Simulation summary

Within PET-OMat-S (machine-learned potential), Al₈LaZr₃ (space group P3m1, no. 156) is found to have a c44 of 69.78 GPa, an isotropic Poisson ratio (VRH) of 0.206, a polycrystalline P-wave velocity of 6.294 km/s, a polycrystalline shear wave velocity of 3.829 km/s and a ΘD (elastic) of 471.6 K.

Be (space group P6₃/mmc, no. 194) (+1.8% [0001]/[112̄0] shear strain) was studied in PBEsol, where its λe-ph equals 0.176 and its 300 K electron mean free path equals 57.56 nm. When unstrained Be (P63/mmc) is measured, the electron–phonon coupling constant is 0.23 (by McMillan's formula).

CdCl₃Rb (space group P6₃/mmc, no. 194) ((101̄0)-plane biaxial strain: +1.5%) was studied in HSE06, where its volume per atom equals 31 Å³ per atom. Measurements on unstrained CdCl3Rb (Pnma) find a volume of 26.90 Å³/atom (diffraction).

NiSiZr (space group P6₃mc, no. 186) (cell parameters taken from TiNiSi) was studied in PBEsol, where its density of electronic states g(E) within roughly 0.2 eV on either side of the Fermi level equals 0.258 states/eV per atom, its free-carrier plasma energy averaged over all directions equals 2.298 eV, its in-plane Drude plasma frequency equals 2.488 eV, its c-axis Drude plasma frequency equals 1.860 eV, its directionally averaged resistivity–mean free path product equals 33.59 10⁻¹⁶ Ω m² and its resistivity–mean free path product in the basal plane equals 32.09 10⁻¹⁶ Ω m².